Computed values

When As1 B4 Bi1 P2 (Pmm2) is calculated with PBEsol, the density of states within about 0.4 eV of the Fermi energy is 0.031 states/eV per atom. When the (11-20) N2 Nb1 Ti1 surface (P3m1) (4.8 Å thick layer) is calculated with PET-MAD-S 1.6 (machine-learned potential), the surface energy σ is 1.64 J/m2. When a neutral Ge-on-Si antisite (site 3 of 3) in Ge7Si3 (Cm) (30-atom cell, Si-rich) is calculated with PET-OMAD-S (machine-learned potential), the E_f is -0.04 eV. When As substituting for N in Al3InN4 (P-43m) (1 in 16) is calculated with PBEsol, the cell length a is 4.598 Å, the mean distance between the dopant and its 4 nearest neighbours is 2.323 Å and the relative change in volume per atom is 4.912 %. When FeCoB2 (Amm2) is calculated with SevenNet-0 (machine-learned potential), the bulk modulus B is 276 GPa. When alpha-Ga2O3 (R-3c) is calculated with MACE-MPA-0 (machine-learned potential), the V/N is 10.0 Å³/atom. As measured, Ga2O3 (C2/m) has a volume of 10.44 Å³/atom (273 K, diffraction). We ran SevenNet-l3i5 (machine-learned potential) on the (001) Ge1 Si1 surface (C2/m) (20.1 Å film with H-terminated surfaces) and found that its excess energy per unit surface area vs. the bulk and free H2 molecules is 0.482 J/m2. When the (001) surface of AuGa (Pnma) (6.3 Å film) is calculated with r²SCAN, the electron work function is 4.16 eV. When the (110) B2 CoFe surface (Pm-3m) (12.1 Å thick layer) is calculated with PBE, the mean nearest-neighbor separation is 2.436 Å, the height difference between the highest and lowest nuclei in the film is 10.15 Å and the shortest interatomic distance is 2.370 Å. When beta-lithium phosphate (Pmn2_1) is calculated with PBE, the formation enthalpy is -2.44 eV per atom. In the lab, Li3PO4 (Pmn21) shows a formation enthalpy of -2096 kJ/mol (powder, 298.15 K, evaluated thermochemical data). When the (11-20) B1 Ga1 N1 P1 surface (R3m) (8.0 Å thick layer) is calculated with PBE, the mean nearest-neighbor separation is 1.726 Å, the height difference between the highest and lowest nuclei in the film is 6.880 Å and the shortest interatomic distance is 1.418 Å. We ran PBEsol on the point defect B(i) (q = 0) in thorium diantimonide (Cmme) (24-atom supercell at +1.5% (110) epitaxial strain) and found that its density of states within about 0.4 eV of the Fermi energy is 0.374 states/eV per atom. When a two-dimensional (2D) nanosheet of Br4 Co1 Cr3 S4 is calculated with PBEsol, the IP is 5.76 eV. When the (001) rock-salt scandium phosphide surface (5.3 Å thick layer) is calculated with PW91 (remark: doubtful: it includes the strain energy of another functional's geometry), the surface energy σ is 0.72 J/m2. When the (001) germanium surface (14.4 Å film with H-terminated surfaces) is calculated with PBE, the IP is 4.59 eV. When Cd1 Mg2 Se2 Te2 Zn1 (Cmm2) is calculated with HSE06@PBE, the calculated band gap is 2.02 eV. We ran MACE-MPA-0 (machine-learned potential) on SrCaZr2Nb4O16 (C2) and found that its polycrystalline shear modulus in the Voigt-Reuss-Hill approximation is 47.20 GPa, its isotropic Young's modulus in the Voigt–Reuss–Hill (VRH) scheme is 126.6 GPa, its Γ-point frequency of the computational cell's topmost phonon branch is 776.8 cm^-1 and its energy of mixing ΔE_mix (reference states: CaZrNb2O8 and SrZrNb2O8, both in space group C2) is 1.398 meV atom⁻¹. We ran PBE on Hf1 O8 Zr3 (Amm2) and found that its me* is 0.81 m₀. We ran PET-OMAD-S (machine-learned potential) on the (001) germania surface (I4_1/amd) (6.8 Å thick layer) and found that its surface energy σ is 1.83 J/m2. We ran TPSS on the point defect V(Ge) (q = 0) (site 5 of 7) in C1 Ge7 (P-3m1) (48-site supercell) and found that its density of states within about 0.4 eV of the Fermi energy is 0.172 states/eV per atom. When the point defect Ge(Ga) in Ga1 In1 S2 (R3m) (site fraction 1/7) is calculated with PBE+D3 (remark: doubtful: it includes the strain energy of another functional's geometry), the energy of substitution is 1.61 eV. We ran PBE on S substituting for Ge (next to 1 Ge and 3 Sn) in SnSi2Ge3 (P3m1) (1 in 12) and found that its energy of substitution is 0.34 eV. We ran PBE on potassium tetraselenoantimonate (R3c) (remark: doubtful: it includes the strain energy of another functional's geometry) and found that its formation enthalpy is -0.84 eV per atom. We ran PBE on the (100) N1 Zr2 surface (P4_2/mnm) (10.7 Å thick layer) and found that its density of states within about 0.2 eV of the Fermi energy is 0.886 states/eV per atom.